DFT-PBEsol predicts that bcc W has a volume of 15.7 Å³/atom. Measurements on W (Im-3m) find a volume of 15.85 Å³/atom (298 K, diffraction).

DFT-PBEsol gives ZnTe (F-43m) (-1% biaxial strain in the (001) plane) (remark: doubtful) an average in-plane stress (tensile positive) of -0.837 GPa.